DFT results

## Ag3BiSe4 (space group P-43m)
r2SCAN results
remark: without LO-TO splitting
highest zone-center phonon: 164 cm⁻¹

## Ga4InPSb4 (space group R3m)
PET-OMat-S (machine-learned potential) results
remark: without LO-TO splitting
highest zone-center phonon: 297 cm⁻¹

## Hg3Cd2MgTe6 (space group P3m1)
PET-MAD-S 1.6+D3(BJ) (machine-learned potential) results
remark: without LO-TO splitting
highest zone-center phonon: 270 cm⁻¹

## Al4InN2As3 (space group I-4m2)
HSE06 results
remark: without LO-TO splitting
highest zone-center phonon: 555 cm⁻¹

## AlSrB2O6 (space group R-3)
r2SCAN results
remark: without LO-TO splitting
highest zone-center phonon: 1257 cm⁻¹

## Hf2SSe3 (space group P-1)
rVV10 results
remark: without LO-TO splitting
highest zone-center phonon: 286 cm⁻¹

## Zn3AgMg2 (space group R-3m)
r2SCAN results
remark: without LO-TO splitting
highest zone-center phonon: 275 cm⁻¹

## Sn3Ge4C (space group P3m1), at 6 GPa
GFN1-xTB (tight binding) results
remark: without LO-TO splitting
highest zone-center phonon: 685 cm⁻¹

## SnBaO3 (space group R-3c)
r2SCAN results
remark: doubtful: this method may have relaxed the cell to another structure than the given one; without LO-TO splitting
highest zone-center phonon: 615 cm⁻¹
measured: SnBaO3 (cubic perovskite, Pm-3m): highest zone-centre phonon 723 cm⁻¹ (single crystal, LO3 mode, flux-grown, far-IR spectroscopy)

## BaCa2Ag (space group P4/mmm)
HSE06 results
remark: without LO-TO splitting
highest zone-center phonon: 149 cm⁻¹

## SnCo2La2Si (space group P4mm)
PBEsol results
remark: doubtful: it relaxed to a cell whose proportions differ from the given one's by over 8%; without LO-TO splitting
highest zone-center phonon: 324 cm⁻¹

## PtNb (space group P2/m), on the lattice of NbCu
r2SCAN results
remark: without LO-TO splitting
highest zone-center phonon: 277 cm⁻¹

## Al2At3 (space group I41/amd), on the lattice of Tl2At3
r2SCAN results
remark: without LO-TO splitting
highest zone-center phonon: 103 cm⁻¹

## ThCaRb2O4 (space group P2/m), +1.2% biaxial strain in the (010) plane
PBEsol results
remark: without LO-TO splitting
highest zone-center phonon: 513 cm⁻¹

## Sn3Si5GeC3 (space group Cm), -3% biaxial strain in the (001) plane
PBEsol results
remark: without LO-TO splitting
highest zone-center phonon: 725 cm⁻¹

## AlTiIrTa (space group F-43m)
PBEsol results
remark: not the ground state; without LO-TO splitting
highest zone-center phonon: 315 cm⁻¹

## LuCsS2 (space group P63/mmc)
r2SCAN results
remark: without LO-TO splitting
highest zone-center phonon: 289 cm⁻¹

## AuYOSe (space group Cmme)
r2SCAN results
remark: without LO-TO splitting
highest zone-center phonon: 497 cm⁻¹

## HgAgNaGeSSe3 (space group P1), -1% biaxial strain in the (010) plane
PET-OMat-S (machine-learned potential) results
remark: without LO-TO splitting
highest zone-center phonon: 342 cm⁻¹

## AlGaAg2Se4 (space group I-42m)
optPBE-vdW results
remark: without LO-TO splitting
highest zone-center phonon: 347 cm⁻¹

## BiZr2Sc2Sb (space group I4mm), on the lattice of Sc2Ti2BiSb
PBEsol results
remark: without LO-TO splitting
highest zone-center phonon: 254 cm⁻¹

## Ni2CuIn (space group P4/mmm)
SevenNet-l3i5 (machine-learned potential) results
remark: without LO-TO splitting
highest zone-center phonon: 250 cm⁻¹

## Fr2BaSrF6 (space group Fm-3m), -1% biaxial strain in the (111) plane
PET-MAD-S 1.6 (machine-learned potential) results
remark: without LO-TO splitting
highest zone-center phonon: 420 cm⁻¹

## InAg2Ta (space group P2/m)
PBEsol results
remark: without LO-TO splitting
highest zone-center phonon: 186 cm⁻¹

## Sn3Ge3Pb4 (space group R3m)
PET-OMat-S (machine-learned potential) results
remark: without LO-TO splitting
highest zone-center phonon: 193 cm⁻¹

## kesterite Cu2ZnSnSe4 (space group I-4), at 3 GPa
r2SCAN results
remark: without LO-TO splitting
highest zone-center phonon: 239 cm⁻¹
measured: Cu2ZnSnSe4 (I-4) at ambient pressure: highest zone-centre phonon 236 cm⁻¹ (powder, Raman)

## ZnAgPt2 (space group Pmmm)
HSE06 results
remark: without LO-TO splitting
highest zone-center phonon: 192 cm⁻¹

## 2H-Ge, -2% uniaxial strain along [1-100]
r2SCAN results
remark: without LO-TO splitting
highest zone-center phonon: 301 cm⁻¹
measured: unstrained Ge (4-layer polytype, P63/mmc): highest zone-centre phonon 299 cm⁻¹ (powder, Raman)

## SnGe5 (space group Imm2), +4.5% biaxial strain in the (010) plane, other dimensions held
r2SCAN results
remark: without LO-TO splitting
highest zone-center phonon: 256 cm⁻¹

## NiAs-type AlAs, +1% uniaxial strain along [0001]
AM05 results
remark: without LO-TO splitting
highest zone-center phonon: 378 cm⁻¹
measured: unstrained AlAs (zinc blende, F-43m): highest zone-centre phonon 363 cm⁻¹ (Raman)

## AuPtSr2N (space group P4/mmm)
PBEsol results
remark: without LO-TO splitting
highest zone-center phonon: 817 cm⁻¹

## Fe2Sr2OS2Cl2 (space group I4/mmm), +1% uniaxial strain along [001]
PBEsol results
remark: without LO-TO splitting
highest zone-center phonon: 359 cm⁻¹